Task: estimate the PBEsol result for BaAg2ZrTe4 (Cmm2, no. 35) (uniaxial strain ε = +3% along [100]).
Answer: computed minimum direct band gap 1.378 eV

Q: What does B3LYP give for BaSn3O4 (Cm, no. 8) (at p = 2 GPa)?
A: The computed bandgap energy is 1.83 eV.

Task: estimate the r2SCAN result for a sheet of CrOI (remark: not the ground state).
Answer: ionization energy 5.30 eV

Task: estimate the LDA result for YbSnWO6 (P4mm, no. 99) (at p = 9 GPa).
Answer: cell volume per atom 12.5 Å³ per atom

Task: estimate the PET-OMat-S (machine-learned potential) result for barium aluminum tantalate (P4/mmm, no. 123) ((100) biaxial strain, ε = -1%).
Answer: E_strain 2.446 meV/atom and average in-plane normal stress (+ tensile, − compressive) -3.038 GPa

Q: What does r2SCAN give for ScPb2SbO6 (P4/mmm, no. 123) (33% unlike-species pairs, P4/mmm ordering)?
A: The ΔE vs. Fm-3m order is 69.19 meV/atom.

Q: What does SevenNet-0 (machine-learned potential) give for Zn3SSe2 (I-4m2)?
A: The frequency of the lowest Γ-point optical mode (negative values denote imaginary frequencies) is 70.76 1/cm.

Q: What does GLLB-SC give for InGa3O6 (R3) (+1.2% uniaxial strain along [0001])?
A: The computed bandgap energy is 3.74 eV.
In experiments on In0.5Ga1.5O3 (alloy, monoclinic beta-Ga2O3 type (dominant), C2/m), the band gap is 4.55 eV (film).

Task: estimate the PBE+U result for Ba3NiRhO6 (R-3c, no. 167).
Answer: maximum spin magnetic moment on a single atom 1.760 μB

Task: estimate the PBE+D3(BJ) result for antimony selenide (Pnma, no. 62) (uniaxial strain ε = -4.5% along [001]).
Answer: computed minimum direct band gap 0.641 eV
When unstrained Sb2Se3 (orthorhombic, Pnma) is measured, the smallest direct gap is 1.17 eV (298 K).

Task: estimate the PBE result for rock salt zirconium nitride (remark: without LO-TO splitting).
Answer: maximum zone-center phonon frequency (no LO-TO splitting) 475 1/cm

Task: estimate the PBE+D3(BJ) result for Sb2CO5 (Imm2, no. 44).
Answer: lattice parameter along the a axis 3.430 Å, lattice constant b 4.514 Å, lattice parameter c 13.47 Å, ρ 5.342 g/cm³ and mean distance to the closest neighbouring atom 1.728 Å

Task: estimate the HSE06@PBE result for In4GaAlN6 (Cm, no. 8).
Answer: computed bandgap energy 1.36 eV

Task: estimate the PBE+D3(BJ) result for hexagonal gallium nitride ((0001) biaxial strain, ε = +1%).
Answer: average high-frequency dielectric constant 5.845 and static refractive index n(0) averaged over directions 2.418
Experimentally, unstrained GaN (wurtzite, P63mc) has an electronic permittivity of 5.35 (high-frequency) and a refractive index of 2.3 (at 1550 nm).

Q: What does PBE give for GeSi3O8 (C2/m) (remark: doubtful: it includes the strain energy of another functional's geometry)?
A: The formation energy from the elements is -2.27 eV atom⁻¹.

Q: What does PET-OMat-S+D3(BJ) (machine-learned potential) give for ordered Mg0.25Zn0.75O (P3m1, no. 156) ((0001) biaxial strain, ε = +1%)?
A: The E_strain is 1.502 meV/atom and the average in-plane normal stress (+ tensile, − compressive) is 1.958 GPa.

Q: What does PBEsol give for Sr3Ir2O7 (Ccce) (+2% uniaxial strain along [100], other dimensions held)?
A: The E_strain is 3.197 meV/atom and the uniaxial stress (+ tensile, − compressive) is 3.908 GPa.

Task: estimate the PBEsol result for CuNi3In2 (P-6m2) (+0.5% biaxial strain in the (0001) plane).
Answer: density of states within about 0.2 eV of the Fermi energy 0.488 states/eV per atom and E_strain 0.334 meV/atom

Task: estimate the PBEsol result for Cr3Hf3C4 (P-3m1, no. 164) (at p = 5 GPa).
Answer: cell volume per atom 12.0 Å³ per atom

Q: What does PBEsol give for SrCu2Sb2 (P4/nmm, no. 129) ((001) biaxial strain, ε = +1%)?
A: The cell volume per atom is 22.0 Å³ per atom.

Q: What does PET-OMat-S (machine-learned potential) give for Fe2InO4 (R-3m, no. 166) ((0001) biaxial strain, ε = -1.5%)?
A: The E_strain is 4.545 meV/atom and the average in-plane normal stress (+ tensile, − compressive) is -3.997 GPa.

Task: estimate the PBEsol result for cristobalite-like germanium diselenide (I-42d, no. 122) (uniaxial strain ε = -1.6% along [100]).
Answer: lattice parameter c 9.758 Å, ρ 4.808 g/cm³, mean distance to the closest neighbouring atom 2.377 Å, minimum distance from Ge to its nearest neighbors 2.377 Å, longest center-to-vertex distance in the Ge coordination polyhedron 2.378 Å and average Poisson strain 0.288 %
Measurements on unstrained GeSe2 (I-42d) find a = 5.731, c = 9.691 Å (powder X-ray diffraction). Measurements on unstrained GeSe2 (amorphous) find a density of 4.16 g/cm³ (293 K).

Task: estimate the revPBE result for Cd2Zn2S3Se (P3m1, no. 156) (with the lattice vectors of Mg2Zn2S3Se).
Answer: hole conductivity effective mass (directional harmonic mean) 0.366 m_e

Task: estimate the r2SCAN result for wurtzite InN (P63mc) (+3% uniaxial strain along [0001]) (remark: without LO-TO splitting).
Answer: maximum zone-center phonon frequency (no LO-TO splitting) 558 1/cm
When InN (F-43m) is measured, the highest zone-centre phonon is 457 cm⁻¹ (film, Raman scattering).